First-principles data

Formula	Symmetry	Case	lab value	Theory	Result
LiAg3O2	Ibam, No. 72	-	density = 7.04 g/cm³	PBE	mass density 6.91 g/cc; ΔE vs. competing phases -14 meV per atom; cohesive energy of the solid 3.15 eV/atom
YNiTl	Pnma, No. 62	-	-	r2SCAN	net spin moment 0.00 μ_B/atom
SrHf2O4F2	Immm, No. 71	-	-	r²SCAN+rVV10	ΔE_f -3.78 eV/atom
sodium yttrium carbonate	P-31c, No. 163	-	-	r2SCAN	computed bandgap energy 4.96 eV
sodium hexafluorohafnate	P-62m, No. 189	-	-	r2SCAN	mass density 5.63 g/cc; ΔE vs. competing phases 19 meV per atom; cohesive energy of the solid 5.17 eV/atom
HgIn2SeS3	R-3m, No. 166	-	-	r²SCAN+rVV10	mass density 6.01 g/cc; ΔE vs. competing phases 7 meV per atom; cohesive energy of the solid 3.19 eV/atom
BaSrI3	Cm, No. 8	-	-	r²SCAN+rVV10	V/N 41.8 A^3/atom
rhombohedral cesium germanium trichloride	R3m, No. 160	-	-	rev-vdW-DF2	V/N 31.0 A^3/atom
Sr2InWO6	P2_1/c, No. 14	-	-	r²SCAN+U	V/N 13.3 A^3/atom
PrCo2Ge2	I4/mmm	-	-	PBE	elastic shear modulus 59.7 GPa; Young modulus 152 GPa
Ra2ThTiO6	Fm-3m, No. 225	-	-	r²SCANh	V/N 15.8 A^3/atom
Be3P4O13	P1, No. 1	-	-	r2SCAN	V/N 12.1 A^3/atom
tin(II) chloride	P3, No. 143	-	SnCl2 (Pnma): formation enthalpy = -325.1 kJ/mol (298 K)	optB86b-vdW	ΔE_f -1.21 eV/atom
Rb3CuCl5	C2/c, No. 15	-	-	r²SCAN+rVV10	V/N 29.0 A^3/atom
RbHgCl3	Pm-3m, No. 221	-	-	r2SCAN	compression modulus 34 GPa
TiVS2	P-6m2, No. 187	-	-	r2SCAN	largest atomic magnetic moment 1.76 μB; magnetisation μ_0M 0.00 T; magnitude of the spin polarisation P at the Fermi energy 0.0 %; magnetic energy difference ΔE = E_other − E_FM (lowest-energy other order) -119 meV per magnetic atom
potassium sulphate	P6_3mc, No. 186	-	K2SO4 (Pnma): density = 2660 kg/m³ (323 to 373 K)	r2SCAN	mass density 2.46 g/cc; ΔE vs. competing phases 43 meV per atom; cohesive energy of the solid 4.29 eV/atom
LuHfTaO6	Pc, No. 7	start: r²SCAN	-	G0W0@r²SCAN	min. E_g^dir (G0W0, r2SCAN start) 6.15 eV; E_g,dir − E_g (G0W0 on r2SCAN) 0.10 eV
Ti2FeCo6Ge3	Immm	-	-	r2SCAN	net spin moment 0.83 μ_B/atom
Mn3FeO7(OH)	Pm, No. 6	-	-	r2SCAN	net spin moment 0.15 μ_B/atom
Li5InO4	C2, No. 5	-	-	r2SCAN	V/N 9.8 A^3/atom
V4B3C2	Cmcm	-	-	PBE	elastic shear modulus 217.6 GPa; Young modulus 520 GPa
K3HS	P2_1/m, No. 11	-	-	r²SCAN+rVV10	ΔE_f -0.83 eV/atom
aluminium fluoride	Pm-3m, No. 221	-	AlF3 (R-3c): volume = 10.92 Å³/atom (diffraction)	r2SCAN	V/N 11.6 A^3/atom
LiNi2O4	P2/m	-	-	r²SCAN+U	largest atomic magnetic moment 0.98 μB; magnetisation μ_0M 0.18 T; magnetic energy difference ΔE = E_other − E_FM (lowest-energy other order) 1 meV per magnetic atom
Y4Os3Ga5	Amm2, No. 38	-	-	r2SCAN	mass density 9.54 g/cc; ΔE vs. competing phases 91 meV per atom; cohesive energy of the solid 5.10 eV/atom; electronic density of states at the Fermi level N(E_F) 0.59 per eV per atom
MgCd2(O2)3	C2/m, No. 12	-	-	r²SCANh	ΔE_f -0.98 eV/atom
Mg10Ni5O16	I4/mmm, No. 139	-	-	r²SCAN+U	net spin moment 0.00 μ_B/atom
PbCoF6	R-3, No. 148	-	-	r²SCAN+U	mass density 5.68 g/cc; ΔE vs. competing phases 17 meV per atom
TlAlCrF7	Pc, No. 7	-	-	r²SCAN+rVV10	net spin moment 0.00 μ_B/atom
Sc2RhIr4AlB2	Cmmm, No. 65	-	-	r2SCAN	V/N 13.3 A^3/atom
CsNiGaF6	Imma, No. 74	-	-	r²SCAN+U	ΔE_f -2.83 eV/atom